When LiCoPO4 (olivine, orthorhombic, Pnma) is measured, the saturation moment per atom is 0.5143 μB (along b, pulsed-field magnetization). Within revPBE, LiCoPO4 (R-3) is found to have a net magnetic moment of 0.43 μB/atom.
CoScBa3O6 (R-3c) was studied in PBE+U, where its net magnetic moment equals 0.00 μB/atom.
Within DFT-LDA, Fe2BiTiO6 (R3) (P = 6 GPa) (remark: not the ground state) is found to have a net magnetic moment of 0.84 μB/atom.
ZrCrCN (R3m) was studied in DFT-LDA (remark: not the ground state), where its net magnetic moment equals 0.51 μB/atom.
MnPtMgO4 (Imma) (AFM, alternating (110) planes) was studied in GGA-PBEsol, where its net magnetic moment equals 0.00 μB/atom.
Within PBE+U, VZnAgO4 (P4122) is found to have a net magnetic moment of 0.00 μB/atom.
When Fe0.5Pd0.5 (alloy, Fm-3m) at ambient pressure is measured, the saturation moment per atom is 1.604 μB. Within GGA-PBE, L10 iron palladium (P4/mmm) (P = 10 GPa) is found to have a net magnetic moment of 1.63 μB/atom.
Within GGA-PBEsol, ScVSn2 (Pmn21) (spins alternating (001) planes) is found to have a net magnetic moment of 0.00 μB/atom.
Within GGA-PBEsol, ReMoS4 (P-6m2) is found to have a net magnetic moment of 0.00 μB/atom.
FeTlO3 (R-3c) ((10-10)-plane biaxial strain: -3%, cell clamped out of plane) was studied in GGA-PBE, where its net magnetic moment equals 0.53 μB/atom.
Ni4SiGeO8 (F-43m) ((001)-plane biaxial strain: -4.5%) was studied in mBJ, where its net magnetic moment equals 0.57 μB/atom.
ReWSe4 (P-6m2) (P = 0.5 GPa) was studied in PBE+D3(BJ), where its net magnetic moment equals 0.05 μB/atom.
V2WNbO8 (Cmm2) was studied in GGA-PBE, where its net magnetic moment equals 0.23 μB/atom.
TiNbCo6 (P-6m2) was studied in GGA-PBEsol, where its net magnetic moment equals 0.00 μB/atom.
H12CuGeN2O6 (P-1) was studied in rev-vdW-DF2, where its net magnetic moment equals 0.05 μB/atom.
NbRuBa2O6 (Fm-3m) was studied in GGA-PBE, where its net magnetic moment equals 0.10 μB/atom.